[PBEsol] Sn3S2Se in Immm, -1% biaxial strain in the (100) plane: volume = 24.2 Å³/atom
[vdW-DF2] strontium copper antimonide (SrCuSb) in P6_3/mmc, no. 194, +1% isotropic strain within the (0001) plane: volume = 29.3 Å³/atom
[RPBE] CuAl3 in C2/m: volume = 15.3 Å³/atom
[PBE] yttrium scandium gallium nitride (YScGaN3) in Imm2, no. 44: volume = 12.2 Å³/atom
[PBE+D3] Ga2In2PSb3 in Amm2, no. 38, +2.4% isotropic strain within the (001) plane: volume = 30.4 Å³/atom
[PBE] Ni3Y2SbCl in R3m, no. 160: volume = 19.0 Å³/atom
[MACE-MPA-0 (machine-learned potential)] potassium titanium sulfide (KTiS2) in R-3m, no. 166: volume = 21.0 Å³/atom
[LDA] GaCCl in P-3m1: volume = 14.6 Å³/atom
[PBEsol] ordered NiSi0.25Ge0.75 in Pm, no. 6, uniaxial [001] strain of +1%: volume = 12.9 Å³/atom
[PBE] MoFeCo in Cmcm: volume = 12.1 Å³/atom
[PET-MAD-S 1.6 (machine-learned potential)] PtPdSi2 in Pmn21: volume = 14.9 Å³/atom
[PET-OMat-S+D3(BJ) (machine-learned potential)] ordered WS1.5Se0.5 in P2/m, no. 10: volume = 18.2 Å³/atom
[optB88-vdW] ZrMoN2 in P-6m2: volume = 12.9 Å³/atom
[LDA] ZnPb2SeTe2 in P3m1, no. 156, pressurized to 3 GPa: volume = 25.9 Å³/atom
[PET-OMat-S (machine-learned potential)] lead iron cobalt oxide (Pb2FeCoO6) in Fm-3m, no. 225: volume = 11.7 Å³/atom
[LDA] indium aluminum antimonide (In2AlSb3) in C222_1, no. 20: volume = 31.9 Å³/atom
[r2SCAN] lead molybdenum oxide (Pb2MoO5) in C2/m, no. 12, uniaxial [010] strain of +1%: volume = 17.6 Å³/atom; vs experimental value: unstrained Pb2MoO5 (C2/m): volume = 17.19 Å³/atom (293 K, diffraction)
[rigid-ion Morse (force field)] zirconium oxide (ZrO2) in C2/m, no. 12: volume = 15.1 Å³/atom; vs experimental value: ZrO2 (P21/c): volume = 11.88 Å³/atom (diffraction)
[PW91] scandium mercury carbide (ScHgC2) in P4/nmm, no. 129: volume = 16.8 Å³/atom
[LDA] 2H-PbI2, +3% isotropic strain within the (0001) plane: volume = 40.2 Å³/atom; vs experimental value: unstrained PbI2 (P-3m1): volume = 41.79 Å³/atom (diffraction)
[r2SCAN] B3N2P in Imm2, no. 44, uniaxial [100] strain of -1.6%: volume = 7.6 Å³/atom
[SevenNet-l3i5 (machine-learned potential)] hafnium vanadium oxide (Hf3VO8) in C2/m, no. 12: volume = 12.1 Å³/atom
[MACE-MPA-0 (machine-learned potential)] tantalum vanadium sulfide (Ta3VS10) in Pmm2, no. 25, pressurized to 2 GPa: volume = 21.4 Å³/atom
[PBE] In2S3 in R-3c, +2% biaxial strain in the (10-10) plane: volume = 23.4 Å³/atom; vs experimental value: unstrained In2S3 (R-3c): volume = 21.83 Å³/atom (diffraction)
[PBEsol] ZnAg2C4N4S4 in C2/c, no. 15, uniaxial [100] strain of +1.5%: volume = 20.1 Å³/atom; vs experimental value: unstrained ZnAg2C4N4S4 (C2/c): volume = 19.50 Å³/atom (178 K, diffraction)
[r2SCAN] B2 TlMg in Pm-3m, no. 221: volume = 23.9 Å³/atom; vs experimental value: volume = 23.88 Å³/atom (diffraction)
[PBEsol] intermetallic Mo2Co3Pt3 in Pmmm, no. 47: volume = 13.2 Å³/atom
[r2SCAN] ordered RuSn0.25Si0.75 in R3, no. 146: volume = 14.2 Å³/atom
[PBE+D3] ordered In0.4Ga0.6Sb in C2, no. 5: volume = 32.2 Å³/atom
[PBE] SnSiO4 in P2, -1.6% biaxial strain in the (100) plane: volume = 14.4 Å³/atom
[PET-OMat-S (machine-learned potential)] ZnCd2S2Se in Imm2, no. 44, uniaxial [100] strain of +3%: volume = 25.5 Å³/atom
[Tersoff (force field)] wurtzite Si0.5Ge0.5, pressurized to 4 GPa: volume = 20.4 Å³/atom